DFT results

formula	symmetry	case	functional	remark	average volume per atom [Å3/atom]	experiment
Cs₂Sr₂PAs	P4mm	-	PBEsol+D3(BJ)	-	36	-
Zr₂RhCo	R3̄m	-	PET-OMat-S (machine-learned potential)	-	17	-
WAu₂	P6/mmm	-	MACE-MPA-0 (machine-learned potential)	-	17	-
Fr₃KBr₄	Cmmm	uniaxial [010] strain of -3%	r²SCAN	-	47	-
HgZn₄S₂Te₃	R3m	-1% isotropic strain within the (0001) plane	PET-OMAD-S (machine-learned potential)	-	25	-
Mg2CuAs2O8	P-1	-	PET-OMat-S (machine-learned potential)	-	13	-
SrCaNi2Al6	Amm2	-	r²SCAN	-	19	-
quartz (SiO₂)	P3₁21	-	GGA-PBEsol	-	13	volume = 12.58 Å³/atom (diffraction)
Ni₄Cu₃In₃	P2/m	-	MACE-MPA-0 (machine-learned potential)	-	16	-
GeSiO₄	I4₁md	-3% isotropic strain within the (001) plane	r²SCAN	-	8	-
Ca₃HgO	Pm3̄m	-	PET-OMat-S (machine-learned potential)	-	23	-
TiHf₅NiPt	Pmm2	-	GGA-PBEsol	-	18	-
Ti₆CuTeSe	P6̄	-	HSE	-	16	-
PuRu2Si2	Fmmm	+3.6% biaxial strain in the (001) plane	GGA-PBEsol	not the ground state	17	-
Ca₂MgPt₄Ge₃	P4̄m2	-	revTPSS	-	19	-
Hf4ZnC3	P63/mmc	-	r²SCAN	-	14	-
Hf₂Mn₃Ga	R3̄m	at 5 GPa	r²SCAN	-	14	-
W₄Cr₉	R3̄m	-0.8% isotropic strain within the (0001) plane	r²SCAN	-	13	-
Ta₆Mo	I4/mmm	-	r²SCAN	-	18	-
SbAs₃Se₆	P2₁/m	uniaxial [100] strain of -0.8%	PET-OMAD-S+D3(BJ) (machine-learned potential)	-	23	-
B₃P₂As	P3m1	-	LDA	-	12	-
Pt₂Ni₂Ge₃Si	Pm	-	PET-OMat-S (machine-learned potential)	-	15	-
Li2MgSiS4	I-4	-	HSE	-	20	-
Zr3PtS6Se2	P3m1	-	r2SCAN+D3(BJ)	-	23	-
TiAu₆Sn	C2/m	+1.5% isotropic strain within the (001) plane	r²SCAN	-	18	-
TiHgS₂	R3̄m	-	GGA-PBEsol	-	20	-
D019 V₃Sn	P6₃/mmc	-	GGA-PBEsol	-	15	volume = 15.99 Å³/atom (diffraction)
Ag₂InAsTe₄	I4̄	-	GGA-PBEsol	-	33	-
Sc2Rh4Cu2B	I4/mmm	-	MACE-MPA-0 (machine-learned potential)	-	14	-
Li₃CuCl₄	R3m	-	HSE	-	20	-
V7Ag	I4/mmm	-	PET-OMAD-S (machine-learned potential)	-	13	-
NiPtTe₁₀	C2/m	-2% isotropic strain within the (001) plane	r²SCAN	-	29	-